Within r2SCAN, ordered Hf$_{0.5}$Ti$_{0.5}$V$_{3}$ (space group P4mm) (1/1 SL) is found to have a cell volume per atom of 14.8 Å³ per atom. Ga$_{2}$GeTe (space group R$\bar{3}$m) was studied in PBEsol, where its cell volume per atom equals 21.4 Å³ per atom. Within LDA, Pb$_{5}$S$_{6}$Sn (space group P4/mmm) is found to have a cell volume per atom of 24.2 Å³ per atom. MoRu$_{2}$Si$_{2}$Ta (space group Pmm2) (2/2 SL) was studied in mBEEF, where its cell volume per atom equals 14.0 Å³ per atom. Within PBEsol, CsScO2 (space group R-3m) is found to have a cell volume per atom of 15.8 Å³ per atom. monoclinic In4HgSeTeS (space group #6) (superlattice with 2/2 periodicity) was studied in PET-MAD-S 1.6 (machine-learned potential), where its cell volume per atom equals 26.6 Å³ per atom. Th2SnPbS6 (space group P-1) (2 + 2 superlattice) was studied in PBEsol, where its cell volume per atom equals 24.4 Å³ per atom. Within PBEsol, BrClILa (space group P$\bar{1}$) (2/2 SL) is found to have a cell volume per atom of 30.8 Å³ per atom. Within HSE06, GaMgZn$_{2}$ (space group C2/m) is found to have a cell volume per atom of 17.2 Å³ per atom. LuScSe$_{4}$ (space group P4/nmm) (2/2 SL) was studied in PET-OMat-S (machine-learned potential), where its cell volume per atom equals 21.3 Å³ per atom. Within LDA, vanadium(IV) telluride (space group P$\bar{3}$m1) (remark: doubtful) is found to have a cell volume per atom of 22.7 Å³ per atom. Experimentally, VTe2 (C2/m) has a volume of 24.47 Å³/atom (diffraction). Within r2SCAN+D3(BJ), ordered Zr$_{0.5}$Ti$_{0.5}$Cl$_{2}$Br$_{2}$ (space group P$\bar{1}$) (2/2 SL) is found to have a cell volume per atom of 28.8 Å³ per atom.